Computed values

| crystal | symmetry | case | functional | result | measured |
|---|---|---|---|---|---|
| LaReIn5 | P4/mmm | - | MACE-MPA-0 (machine-learned potential) | frequency of the lowest Γ-point optical mode (negative values denote imaginary frequencies) 59.21 cm⁻¹ | - |
| Co6InGa3Al2 | Cm | - | GGA-PBEsol | crystallographic density D$_x$ 8.476 g/cc; nearest-neighbor distance averaged over all atoms 2.452 Å; lattice parameter along the a axis 8.141 Å; length of lattice vector b 5.774 Å; lattice parameter c 6.422 Å; conventional unit-cell parameter β 108.3 degrees | - |
| YCl$_3$ | Pmmn | - | GGA-PBEsol | volume per atom 28.3 Å³/atom | YCl3 (C2/m): volume 31.05 Å³/atom (diffraction) |
| Fe$_3$Co$_3$Ni$_4$ | P3m1 | - | r²SCAN | electronic density of states near the Fermi level (within about 0.2 eV) 0.832 states/eV per atom; spin polarization near the Fermi level -68.26 %; maximum atom-resolved spin moment 2.876 μB | - |
| Cu$_5$AgNi$_2$ | I4/mmm | - | r²SCAN | bulk elastic modulus 165 GPa | - |
| Si$_3$Ge$_5$O$_{16}$ | P1 | at 6 GPa | r²SCAN | maximum first-shell Si–neighbour separation r$_{max}$ 1.632 Å; volume change -6.755 % | - |
| CaY3Ga8 | R3m | - | GGA-PBEsol | formation enthalpy -0.59 eV/atom | - |
| Li2CuBiS4 | Pc | - | r²SCAN | crystallographic density D$_x$ 3.953 g/cc; nearest-neighbor distance averaged over all atoms 2.345 Å; lattice parameter along the a axis 6.458 Å; length of lattice vector b 6.799 Å; lattice parameter c 10.22 Å; conventional unit-cell parameter β 129.1 degrees | - |